Ni21Ga2B6 (Fm-3m) by r2SCAN meta-GGA (remark: the magnetic order is undecided) -> net magnetization 0.07 μB per atom
Bi2O2(SO4) (P21/c) by r2SCAN meta-GGA -> formation energy from the elements -1.44 eV per atom
Tm3S2 (R-3m, no. 166), (01-15) surface by r2SCAN meta-GGA (remark: on (01−15), next to Tm) -> ΔE‡_diss(NH3*, r²SCAN) 0.81 eV, energy of dissociatively adsorbed NH3 with adjacent fragments, using the r²SCAN functional -2.81 eV
Si2BP (I2_12_12_1, no. 24), (010) surface by r2SCAN meta-GGA -> E_vac − E_VBM 5.24 eV
HfGe2 (Cmcm) by r2SCAN meta-GGA -> elongation ratio of the Wulff shape 1.07, flatness of the crystal's equilibrium form 1.22, percentage of total facet area from the dominant form in the equilibrium morphology 29 %, mean specific surface energy of the Wulff polyhedron 1.194 J m-2, formation energy of a 5 nm nanoparticle -0.311 eV per atom, sphericity (Wulff construction) 0.94
defect chalcopyrite HgIn2Te4 by r²SCAN+rVV10 -> atomic volume 35.3 Å³/atom; vs observed: volume 33.81 Å³/atom (diffraction)
Cu3AsSeS3 (Cm, no. 8) by HSE06 hybrid DFT -> formation energy from the elements -0.28 eV per atom
K2In2B2P4O16(OH)2 (P-1) by DD-RSH-CAM with spin-orbit coupling -> computed band gap 9.14 eV